{"compound": "SiC", "space_group": "Pbca", "method": "G0W0@r²SCAN, with spin-orbit coupling where it matters, at 300 K", "m*_DOS (holes, G0W0) [mₑ]": 0.89}
{"compound": "zirconium nickel tin half-Heusler", "method": "r²SCAN+rVV10", "ρ_calc [g cm⁻³]": 7.88, "energy relative to competing phases [meV/atom]": -191, "cohesive energy per atom [eV atom⁻¹]": 5.56, "expt.": "density 7.81 g/cm³ (MgAgAs type, X-ray density, X-ray powder diffraction)"}
{"compound": "RbKAuSb", "space_group": "Pmmn", "method": "r²SCAN+rVV10 with independent particles and HSE06's gap", "difference in optical absorption threshold between polarizations [eV]": 0.59, "independent-particle electronic dielectric constant": 7.38, "theoretical maximum solar cell efficiency for a film 30 nm thick [%]": 9.8, "linear absorption coefficient at a wavelength of 589 nm [per μm]": 1.43}
{"compound": "Zn2AuInTe4", "space_group": "I-4", "system": "temperature: 300", "method": "r²SCAN+rVV10", "highest principal lattice thermal conductivity (LTC) at 300 K from an r2SCAN phonon BTE calculation [W/m·K]": 1.12, "isotope-pure κph at T = 300 K, averaged over directions (BTE, r2SCAN) [W/m·K]": 1.05, "proportion of heat-carrying phonon scattering due to four-phonon interactions in an r2SCAN BTE calculation at 300 K [%]": 32.2, "κ-weighted median phonon MFP (r2SCAN, BTE, 300 K) [nm]": 14.3, "lattice thermal conductivity along the a axis at 300 K from the Boltzmann transport equation with r2SCAN [W/m·K]": 1.12, "lattice thermal conductivity along the b axis at 300 K (BTE, r2SCAN) [W/m·K]": 1.12}
{"compound": "Ta2NiSe6", "space_group": "P-3m1", "method": "r²SCAN+rVV10", "atomic volume [Å3/atom]": 21}
{"compound": "K2I4O11", "space_group": "C2/c", "method": "HSE06", "net magnetization [μB/atom]": 0.0}
{"compound": "ZnSc8Hf4Zr2N15", "space_group": "I4/m", "method": "r²SCAN", "B0 [GPa]": 235}
{"compound": "Ca5La3Cu8O16", "space_group": "P4/mmm", "method": "r²SCAN+U", "net magnetization [μB/atom]": 0.0}
{"compound": "PtSnSe", "space_group": "Pca2_1", "method": "r²SCAN+rVV10", "ρ_calc [g cm⁻³]": 10.48, "energy relative to competing phases [meV/atom]": -110, "cohesive energy per atom [eV atom⁻¹]": 4.75}
{"compound": "As2TeSe2", "space_group": "R-3m", "method": "r²SCAN+D4", "E_f [eV atom⁻¹]": 0.0}
{"compound": "Cs2Co2PtTe6", "space_group": "P2_1/c", "system": "(100) slab, non-spin-polarized", "method": "r²SCAN", "ionization energy [eV]": 0.8}
{"compound": "MgMnVF6", "space_group": "P42nm", "method": "r²SCAN+U", "E_f [eV atom⁻¹]": -3.3}
{"compound": "ordered Ga2SiAsTe0.5Se1.5", "space_group": "P3m1", "method": "optB88-vdW", "atomic volume [Å3/atom]": 26}
{"compound": "ordered Hf0.5Ti0.5B", "space_group": "Pmc2_1", "system": "spin-orbit: if heavy", "method": "the bands' velocities (r²SCAN, with PBEsol's spin-orbit correction)", "ħω_p (r2SCAN, incl. any SOC correction) [eV]": 4.43}
{"compound": "BaPb2F6", "space_group": "Immm", "method": "r²SCAN+rVV10", "atomic volume [Å3/atom]": 18}
{"compound": "η-MgZn2", "space_group": "P6_3/mmc", "method": "r²SCAN", "B0 [GPa]": 76, "expt.": "bulk modulus 60.2 GPa (single crystal, Hill average of measured single-crystal elastic constants)"}
{"compound": "Li2AuTaTe4", "space_group": "P-42m", "system": "compare: mixture", "method": "PBEsol against the same mixture relaxed again", "energy above the competing phase assemblage at the GGA-PBEsol level [meV/atom]": 89}
{"compound": "NF3·3HF", "space_group": "R-3", "method": "r²SCAN+rVV10", "calculated E_gap [eV]": 7.7}
{"compound": "Cu2CdO4", "space_group": "I41/a", "system": "temperature: 900, bands: hse06, carriers: electrons, doping: 19", "method": "perturbation theory (r²SCAN)", "high-frequency dielectric constant ε∞ used in the AMSET calculation": 9.7}
{"compound": "MgCd7Te8", "space_group": "F-43m", "method": "r²SCAN+rVV10", "largest longitudinal-mode acousto-optic figure of merit [10⁻¹⁵ s³/kg]": 16.60, "maximum n⁷p²/(ρv) for Brillouin scattering [10⁻⁹ m² s/kg]": 12.9, "dn_avg/dP [10⁻³ per GPa]": -6.24, "maximum stress-optic constant C [per TPa]": 50.3}
{"compound": "Hf2Ni2Sn", "space_group": "P4_2/mnm", "method": "r²SCAN, for the best-conducting or the mean polarisation", "remark": "above a zero of ε1 at 0.40 eV that is too damped to count", "energy ħω_pl of the lowest plasma resonance (highest-conductivity or mean polarisation) [eV]": 16.73}
{"compound": "boron monosulfide", "space_group": "P6_3/mmc", "system": "(0001) slab", "method": "r²SCAN+rVV10", "surface energy [J/m2]": 0.1}
{"compound": "YFe3IrAs12", "space_group": "R-3", "system": "temperature: 300", "method": "r²SCAN", "κph ∥ c (300 K, BTE, r2SCAN) [W/m·K]": 1.65}
{"compound": "BeThO3", "space_group": "Pm-3m", "system": "(221) surface", "method": "r²SCAN", "surface energy [J/m2]": 0.8}
{"compound": "Ca3YCoHf5Ti5SnO28", "space_group": "P1", "method": "r²SCAN+rVV10", "B0 [GPa]": 186}
{"compound": "NH4AlGeO4", "space_group": "Pna2_1", "method": "r²SCAN", "net magnetization [μB/atom]": 0.0}
{"compound": "chalcopyrite BeSiP2", "method": "r²SCAN", "net magnetization [μB/atom]": 0.0}
{"compound": "ordered Mg0.2Zn0.8O", "space_group": "I-4", "method": "r²SCAN", "smallest principal effective mass of holes [mₑ]": 1.87, "mh* along the heaviest direction [mₑ]": 1.98, "magnitude of the exchange splitting of the valence band edge [eV]": 0.00, "energy separation to the next band at the valence band maximum [eV]": 0.00}
{"compound": "Ti3B2C", "space_group": "Cmcm", "method": "r²SCAN+D4", "atomic volume [Å3/atom]": 10}
{"compound": "Cs3KSnO4", "space_group": "Cc", "method": "r²SCAN", "atomic volume [Å3/atom]": 24}
{"compound": "CuBe4O5", "space_group": "C2", "method": "r²SCAN+U", "remark": "the magnetic order is undecided", "largest site-resolved magnetic moment [μB]": 0.70, "magnetization [T]": 0.15, "FM stabilisation energy against the most favourable competing order [meV per magnetic atom]": 0.0}
{"compound": "BaIn2P2", "space_group": "P6_3/mmc", "method": "r²SCAN+rVV10", "shear modulus μ [GPa]": 35, "E-modulus [GPa]": 87}